Experimentally, unstrained VSi2 (P6422) has a volume of 12.82 Å³/atom (diffraction). At the PBEsol level, C40 VSi2 (P6222) (+1.2% uniaxial strain along [11-20]) shows a volume per atom of 12.6 Å³/atom.